DFT results

Q: What does DFT-LDA give for zinc-blende AlP in F4̄3m?
A: The V/N is 20 A^3/atom.

Q: What does DFT-LDA give for WPF in P6̄m2 (P = 1 GPa)?
A: The V/N is 14 A^3/atom.

Task: estimate the DFT (PBE) result for TiWO₅ in I4mm.
Answer: V/N 18 A^3/atom

Task: estimate the GFN1-xTB (tight binding) result for W2Mo2SSe7 in Cm (+0.75% biaxial strain in the (100) plane).
Answer: V/N 19 A^3/atom

Task: estimate the rVV10 result for GeInGa₃Te₇ in P3m1.
Answer: V/N 29 A^3/atom

Q: What does GFN1-xTB (tight binding) give for zinc-blende Si₀.₅Ge₀.₅?
A: The V/N is 23 A^3/atom.

Q: What does SCAN give for ScAl₂N₃ in P3m1?
A: The V/N is 12 A^3/atom.

Q: What does DFT (r2SCAN) give for KYS2 in R-3m?
A: The V/N is 26 A^3/atom.
Experimentally, KYS2 (R-3m) has a volume of 25.54 Å³/atom (293 K, diffraction).